According to PBEsol, tetragonal Pd12MnHf3 (space group P4/mmm, no. 123) (under +3% shear between [001] and [110]) (remark: doubtful: the result may have an error that comes from the set-up or the analysis) has a largest local spin magnetic moment μ_spin of 4.006 Bohr magnetons.
At the PBEsol level, trigonal PdCo9Fe2 (space group P3m1, no. 156) (uniaxially strained by -2% along [0001]) shows a largest local spin magnetic moment μ_spin of 2.501 Bohr magnetons, an energy relative to the unstrained structure of 4.699 meV atom⁻¹ and a uniaxial stress (tension positive) of -7.134 GPa.
At the HISS level, Pt2FeNi2Si2 (space group C2/m) (spins parallel) (remark: doubtful: the cells may be in different spin or electronic states, so their differences needn't come from the stated change) shows a largest local spin magnetic moment μ_spin of 3.178 Bohr magnetons.
According to CAM-B3LYP, trigonal MnCa2I6 (space group P-31m, no. 162) has a largest local spin magnetic moment μ_spin of 4.540 Bohr magnetons.
According to HSE06+D3(BJ), monoclinic VHf2S4Te2 (space group Cm, no. 8) has a largest local spin magnetic moment μ_spin of 1.798 Bohr magnetons.
At the PBEsol level, trigonal CrCdTlI6 (space group P312, no. 149) shows a largest local spin magnetic moment μ_spin of 2.948 Bohr magnetons, a MAE per atom (> 0 for easy axis) of -0.057 meV atom⁻¹, a K_MCA (> 0 for an easy axis) of -0.240 MJ/m³ and an orbital magnetic moment of the most magnetic element of 0.072 Bohr magnetons.
According to LDA, orthorhombic CrSCl (space group Pmmn, no. 59) ((001)-plane biaxial strain: +0.5%) has a largest local spin magnetic moment μ_spin of 2.717 Bohr magnetons, a MAE per atom (> 0 for easy axis) of -0.010 meV atom⁻¹, a K_MCA (> 0 for an easy axis) of -0.082 MJ/m³ and an orbital magnetic moment of the most magnetic element of -0.030 Bohr magnetons.
At the mBEEF level, tetragonal Ga8RuU2 (space group P4/mmm, no. 123) (uniaxial strain ∥ [001]: +2.4%, transverse dimensions constant) (remark: not the ground state; doubtful) shows a largest local spin magnetic moment μ_spin of 2.144 Bohr magnetons.
At the HSEsol level, trigonal UCs2Cl6 (space group P-3m1, no. 164) shows a largest local spin magnetic moment μ_spin of 1.867 Bohr magnetons.
At the HSE06 level, monoclinic MnCuNaSe2 (space group Cm, no. 8) shows a largest local spin magnetic moment μ_spin of 4.388 Bohr magnetons.
According to PBEsol+SOC, rhombohedral PuCaO4 (space group R-3m, no. 166) has a largest local spin magnetic moment μ_spin of 2.132 Bohr magnetons and a maximum magnitude of the site-projected orbital moment of 2.276 Bohr magnetons.
According to r2SCAN, SrCr2V2O8 (space group P1) has a largest local spin magnetic moment μ_spin of 3.010 Bohr magnetons.
At the HSE06 level, orthorhombic Cr2IrPO8 (space group Cmmm, no. 65) (remark: doubtful) shows a largest local spin magnetic moment μ_spin of 2.759 Bohr magnetons.
At the PBEsol level, 1:2 ordered perovskite Nb2NiBa3O9 (uniaxially strained by -1.5% along [11-20]) shows a largest local spin magnetic moment μ_spin of 1.557 Bohr magnetons, an energy relative to the unstrained structure of 2.211 meV atom⁻¹ and a uniaxial stress (tension positive) of -3.404 GPa. When unstrained Nb2NiBa3O9 (P-3m1) is measured, the ordered moment is 1.81 μB (for Ni, 2 K, neutron powder diffraction).
At the PBEsol level, cubic AgCr2Se4 (space group Fd-3m, no. 227) (spin arrangement: tetrahedral) shows a largest local spin magnetic moment μ_spin of 2.687 Bohr magnetons, a total energy with respect to the solution started from parallel spins of 113.8 meV per Cr atom and an electronic DOS in a window of about ±0.4 eV centered on the Fermi energy of 0.559 states/eV per atom.
At the HSE06 level, monoclinic MnBa2P2O8 (space group C2/m, no. 12) ((001)-plane biaxial strain: +1.6%) shows a largest local spin magnetic moment μ_spin of 4.374 Bohr magnetons, an energy relative to the unstrained structure of 3.626 meV atom⁻¹ and a mean in-plane stress (negative in compression) of 2.130 GPa.
According to LDA, CuMn2InS4 (space group I-42m) (on the lattice of CuMn2InSe4) has a largest local spin magnetic moment μ_spin of 4.668 Bohr magnetons.
According to r2SCAN+rVV10, triclinic FeGe2F6 (space group P-1, no. 2) has a largest local spin magnetic moment μ_spin of 3.711 Bohr magnetons.
At the HSE03 level, tetragonal MoCrN2 (space group P4/mmm, no. 123) (external pressure of 9 GPa) (remark: doubtful: the run may have ended in a false, metastable or unconverged electronic or spin state) shows a largest local spin magnetic moment μ_spin of 2.730 Bohr magnetons.
At the PBEsol level, wolframite-type WNiO4 (90° spiral spin structure) shows a largest local spin magnetic moment μ_spin of 1.457 Bohr magnetons and a magnetic energy difference E − E(FM start) of -13.67 meV per Ni atom. In experiments on WNiO4 (P2/c), the ordered moment is 2.25 μB (for Ni, by neutron diffraction, on a single crystal).
At the PBEsol+SOC level, A-site-ordered perovskite Sn4Cu3SrO12 shows a largest local spin magnetic moment μ_spin of 0.581 Bohr magnetons and a maximum magnitude of the site-projected orbital moment of 0.057 Bohr magnetons.
At the SOGGA11 level, hexagonal Pu2O3 shows a largest local spin magnetic moment μ_spin of 4.938 Bohr magnetons. When Pu2O3 (P-3m1) is measured, the ordered moment is 0.6 μB (for Pu, below 19 K, by neutron diffraction, on a polycrystal).
At the LDA level, triclinic C5H10N2NiO8 (space group P-1, no. 2) (external pressure of 4 GPa) shows a largest local spin magnetic moment μ_spin of 1.513 Bohr magnetons.
At the PBEsol level, Y3Ni2MnAl3 (space group P-62m) (spins 120° spiral) shows a largest local spin magnetic moment μ_spin of 2.542 Bohr magnetons.
According to r2SCAN+rVV10, triclinic C6H6Cl6FeO9Ru2 (space group P-1, no. 2) (external pressure of 1 GPa) has a largest local spin magnetic moment μ_spin of 3.493 Bohr magnetons.
According to LDA, orthorhombic Zn3MnTe2Se2 (space group Cmm2, no. 35) (in the MnNi3Te2Se2 lattice) has a largest local spin magnetic moment μ_spin of 4.130 Bohr magnetons.
At the HSE06 level, rhombohedral NiBaTe2O8 (space group R-3, no. 148) (parallel spins) shows a largest local spin magnetic moment μ_spin of 1.687 Bohr magnetons.
According to N12, defect chalcopyrite Ga2MnSe4 has a largest local spin magnetic moment μ_spin of 4.084 Bohr magnetons and a median photon energy hν for optical transitions of 4.513 eV. In experiments on Ga2MnSe4 (I-4), the ordered moment is 4.8 μB (for Mn, neutron powder diffraction at 4.2 and 3 K).
At the r2SCAN level, NpH2 (space group Fm-3m) (remark: not the ground state) shows a largest local spin magnetic moment μ_spin of 3.532 Bohr magnetons.
At the LDA (VWN) level, tetragonal NdSH (space group P4/nmm, no. 129) shows a largest local spin magnetic moment μ_spin of 3.053 Bohr magnetons.
According to HSE06, cubic Hg3MnSe4 (space group P-43m, no. 215) ((111)-plane biaxial strain: +0.5%) has a largest local spin magnetic moment μ_spin of 4.444 Bohr magnetons.
At the vdW-DF-cx level, trigonal MnMgF6 (space group P312, no. 149) shows a largest local spin magnetic moment μ_spin of 2.641 Bohr magnetons.